When Sr<sub>2</sub>AlO<sub>3</sub>H in I4mm (+3% biaxial strain in (110), no Poisson relaxation) is calculated with DFT-HSE06, the calculated min. direct gap is 5.734 eV.
We ran TASK on AgTaCl<sub>6</sub> in R-3 (pressure: 0.5 GPa) and found that its calculated min. direct gap is 2.752 eV.
We ran B3LYP on Sn2P2Te5 in P-3m1 (remark: doubtful) and found that its calculated min. direct gap is 0.558 eV.
We ran DFT (LDA) on Sc<sub>2</sub>Br<sub>4</sub>ICl in Cm and found that its calculated min. direct gap is 2.574 eV.
We ran DFT-HSE06 on SrCa<sub>2</sub>NP in P4/mmm and found that its calculated min. direct gap is 1.163 eV.
We ran B3PW91 on barium fluorotitanate (BaTiF<sub>6</sub>) in R-3m (uniaxially strained by -1.2% along [11-20]) and found that its calculated min. direct gap is 6.960 eV.
When CsCl-type RbI in Pm-3m is calculated with B3PW91, the calculated min. direct gap is 5.089 eV. Experimentally, RbI (rocksalt, Fm-3m) has a band gap of 6.1 eV.
We ran AM05 on Li2GeMoN4 in I-4 (+1% biaxial strain in the (001) plane) and found that its calculated min. direct gap is 1.542 eV.
When KNa<sub>2</sub>TlBrCl<sub>3</sub> in Pm (+3% biaxial strain in (001), no Poisson relaxation) is calculated with DFT-HSE06, the calculated min. direct gap is 4.756 eV, the elastic strain energy is 6.354 meV/atom and the mean in-plane stress σ<sub>∥</sub> (positive = tensile) is 1.101 GPa.
When trigonal silver(I) dicyanamide (uniaxially strained by +3% along [1-100]) is calculated with DFT-PBEsol, the calculated min. direct gap is 3.134 eV.
When Ga2AlPAs2 in P3m1 is calculated with TPSSh, the calculated min. direct gap is 1.795 eV.
When InGaAlP<sub>3</sub> in P3m1 (+1.5% biaxial strain in (0001), no Poisson relaxation) is calculated with DFT-HSE06, the calculated min. direct gap is 1.838 eV.
When Ta2O5 in Pmmn (at 5 GPa) is calculated with DFT-HSE06, the calculated min. direct gap is 4.235 eV. In the lab, Ta2O5 (Amm2) at ambient pressure shows a band gap of 4.0 eV (powder, diffuse reflectance).
When Pb4SnSe2Te3 in R3m is calculated with DFT-HSE06, the calculated min. direct gap is 0.726 eV and the orientationally averaged effective hole mass (harmonic average) is 0.150 m_e.
When BeCdGe2As4 in I-4 (-1% uniaxial strain along [001]) is calculated with GLLB-SC, the calculated min. direct gap is 0.840 eV.
When CsKBrI in R3m (+2% uniaxial strain along [0001], other dimensions held) is calculated with DFT-HSE06, the calculated min. direct gap is 4.699 eV.
When CZSiS (Cu<sub>2</sub>ZnSiS<sub>4</sub>) in Pc (uniaxially strained by +2% along [100]) is calculated with DFT-r2SCAN, the calculated min. direct gap is 2.018 eV. When unstrained Cu2ZnSiS4 (wurtz-stannite, Pmn21) is measured, the smallest direct gap is 3.32 eV (300 K).
When Cs<sub>2</sub>RbRhF<sub>6</sub> in R-3 (+0.75% shear deformation between [11-20] and [0001]) is calculated with mTASK, the calculated min. direct gap is 3.324 eV.
When strontium metatantalate (SrTa<sub>2</sub>O<sub>6</sub>) in P-31m (cell parameters taken from BaTa<sub>2</sub>O<sub>6</sub>) is calculated with DFT-HSE06, the calculated min. direct gap is 5.500 eV. Measurements on unstrained SrTa2O6 (orthorhombic, Pnma) find a band gap of 4.4 eV.
We ran DFT-r2SCAN on Cs<sub>3</sub>RbAg<sub>2</sub>Bi<sub>2</sub> in Pm and found that its calculated min. direct gap is 1.124 eV.
When AgGeTaO<sub>5</sub> in C2/c is calculated with r2SCAN+D3(BJ)-ATM, the calculated min. direct gap is 2.794 eV.
We ran DFT-HSE06 on ordered In₀.₂₅Ga₀.₂₅Al₀.₅N in P4̄2m, #111 (+1% biaxial strain in the (001) plane) and found that its calculated min. direct gap is 3.099 eV.
We ran DD-r2SCANH on Sc<sub>3</sub>GaAlN<sub>5</sub> in I4mm and found that its calculated min. direct gap is 1.493 eV.
When Cs<sub>2</sub>SrCaI<sub>2</sub>Br<sub>4</sub> in I4/mmm (cell parameters taken from Cs<sub>2</sub>SrMnI<sub>2</sub>Br<sub>4</sub>) is calculated with LAK, the calculated min. direct gap is 4.866 eV.
We ran DD-PBE0 on lutetium vanadate (LuVO<sub>4</sub>) in I4<sub>1</sub>/amd (cell parameters taken from BiVO<sub>4</sub>) and found that its calculated min. direct gap is 4.913 eV. Experimentally, unstrained LuVO4 (I41/amd) has a band gap of 3.8 eV (single crystal).
We ran PBEsol+SOC on LiInF<sub>4</sub> in Cmmm (cell parameters taken from LiGaF<sub>4</sub>) and found that its calculated min. direct gap is 4.988 eV.
We ran GLLB-SC on zinc telluride (ZnTe) (uniaxially strained by +0.5% along [111]) and found that its calculated min. direct gap is 1.921 eV. Experimentally, unstrained ZnTe (F-43m) has a band gap of 2.3 eV (300 K).
When MgCd<sub>7</sub>SSe<sub>7</sub> in P3m1 (under biaxial strain of -1.5% in the (0001) plane) is calculated with DD-PBE0, the calculated min. direct gap is 1.766 eV.
When lanthanum yttriate (LaYO<sub>3</sub>) in P-6m2 is calculated with PBE0, the calculated min. direct gap is 4.250 eV.
We ran GW (G₀W₀@r2SCAN) on magnesium carbodiimide (MgCN<sub>2</sub>) in R-3m (+1.5% shear deformation between [11-20] and [1-100]) and found that its calculated min. direct gap is 6.851 eV.
We ran HSEsol on Li<sub>2</sub>Be<sub>2</sub>PSb in P4mm (cell parameters taken from Li<sub>2</sub>Be<sub>2</sub>PAs) and found that its calculated min. direct gap is 1.460 eV.
When Li2CdSnSe4 in I-42m is calculated with MS-B86bl, the calculated min. direct gap is 1.547 eV. Measurements on Li2CdSnSe4 (Pna21) find a band gap of 2.2 eV (powder, diffuse reflectance).